CuRh2Se4 in Fd-3m by rSCAN -> density of states within about 0.4 eV of the Fermi level 0.449 states/eV per atom
cubic aluminum arsenide, ε_biax = -0.5% in the (001) plane by WC -> volume 22.8 Å³ per atom [lab value: unstrained AlAs (F-43m): volume 22.67 Å³/atom (diffraction)]
HfZr2S6 in P-3m1 by DFT (LDA) -> volume 17.9 Å³ per atom
trigonal zinc silicon nitride in P3m1 by mBJ -> mean electron mass 0.30 electron masses
orthorhombic gallium antimonide in Immm by DFT (LDA) -> density of states within about 0.2 eV of the Fermi level 0.384 states/eV per atom, mean Fermi velocity 12.32 10⁵ m/s, energy relative to the wurtzite structure 137.2 meV/atom
cubic VGe3 in Pm-3n, uniaxial strain ε = -1.5% along [111] by DFT-PBEsol -> volume 15.8 Å³ per atom
NiSbS3, sheet by DFT-PBEsol (remark: doubtful: the gap is so narrow that the bands may be crossed or inverted) -> calculated band gap 0.10 eV
tetragonal Mo4YN5 in P4/mmm, uniaxial strain ε = -3% along [001] by PET-OMAD-S (machine-learned potential) -> energy relative to the unstrained cell 7.621 meV/atom, uniaxial stress, positive in tension -4.570 GPa
In2Ga3AlSb6 in Pmm2 by PET-MAD-S 1.6 (machine-learned potential) -> volume 31.0 Å³ per atom
tetragonal Ni6FeMn in P4/mmm by DFT-PBE -> volume 11.3 Å³ per atom
monoclinic Sn3Cu2Au in Cm, ε_biax = +0.75% in the (001) plane by r2SCAN+D3(BJ) -> density of states within about 0.4 eV of the Fermi level 0.339 states/eV per atom, energy relative to the unstrained cell 0.855 meV/atom, mean in-plane stress, positive in tension 1.006 GPa
hexagonal ReMoSe4 in P-6m2 by PBE+D3(BJ) -> lattice constant a 3.262 Å, lattice constant c 12.64 Å, density 8.528 g/cm³, mean distance to the nearest neighbour 2.527 Å
arsenopyrite (iron arsenic sulfide) by hybrid DFT (HSE06) -> calculated smallest direct gap 1.739 eV [lab value: band gap 0.78 eV]
SnGeSi6 in R3m by PET-MAD-S 1.6 (machine-learned potential) -> energy of formation 0.07 eV per atom
monoclinic AlGaO3 in Cm, uniaxial strain ε = -1% along [010] by MACE-MPA-0+D3(BJ) (machine-learned potential) -> energy relative to the unstrained cell 0.936 meV/atom, uniaxial stress, positive in tension -2.983 GPa
hexagonal V3Na2S6Te in P-62m by DFT-PBEsol -> volume 18.2 Å³ per atom
cubic NbSrO3 by SCAN -> density of states within about 0.2 eV of the Fermi level 0.247 states/eV per atom
monoclinic K2Ge2Se5 in P2_1/m by DFT-PBE -> volume 34.6 Å³ per atom [lab value: volume 32.08 Å³/atom (diffraction)]
hexagonal TaSiC2 in P6_3mc, uniaxial strain ε = +3% along [1-100] by TPSS -> calculated band gap 0.00 eV
Sn2HfS5Se, atomically thin sheet, under an in-plane biaxial strain of +1.2% by DFT-PBEsol -> ionization potential 6.19 eV
Fe4Co3Ni in Im-3m, -2% uniaxial strain along [111] by DFT-PBE -> density of states within about 0.2 eV of the Fermi level 1.060 states/eV per atom, spin polarisation near the Fermi level -71.77 %, largest spin moment on one atom 2.741 μB, energy relative to the unstrained cell 4.632 meV/atom, uniaxial stress, positive in tension -6.608 GPa
trigonal NbSi3C2Ge2 in P3m1, P = 2 GPa by PET-OMat-S (machine-learned potential) -> volume 14.6 Å³ per atom
tetragonal ordered Ba0.5Sr0.5PbO3 in P4/mmm by MACE-MPA-0 (machine-learned potential) -> shear modulus (Hill average) 52.43 GPa, Young's modulus (Hill average) 135.0 GPa, elastic constant C11 206.6 GPa, elastic constant C12 55.86 GPa, elastic constant C13 54.31 GPa, elastic constant C33 209.1 GPa
BiGaPSb in Pmm2 by rSCAN -> density of states within about 0.2 eV of the Fermi level 0.357 states/eV per atom, mean Fermi velocity 5.411 10⁵ m/s
orthorhombic Pt2Ge in Pnma by DFT (r2SCAN) -> volume 15.7 Å³ per atom
orthorhombic CdLaLiAs2 in Pmmm by DFT-PBEsol -> volume 21.1 Å³ per atom
HgCdSeTe in Pmm2, -4.5% biaxial strain in the (010) plane by Stillinger-Weber (force field) -> energy relative to the unstrained cell 32.48 meV/atom, mean in-plane stress, positive in tension -3.764 GPa
Cs2BrI in P4/mmm by DFT-PBEsol -> lowest optical phonon at the zone centre (negative if imaginary) 21.65 cm⁻¹, mean electronic relative permittivity 2.753
monoclinic ordered Mg0.25Zn0.75O in Cm, (100) in-plane biaxial strain of -4.5%, no out-of-plane cell relaxation by DFT-PBE (remark: doubtful) -> energy relative to the unstrained cell 49.03 meV/atom
trigonal Cu3VTi2 in P3m1, P = 15 GPa by DFT (r2SCAN) -> volume 12.4 Å³ per atom
NiMnSSe, atomically thin sheet by DFT (r2SCAN) -> density of states within about 0.2 eV of the Fermi level 0.442 states/eV per atom
GaSc2AlB2N6 in Cm, +2% uniaxial strain along [100] by DFT-PBE -> energy relative to the unstrained cell 2.302 meV/atom, uniaxial stress, positive in tension 3.701 GPa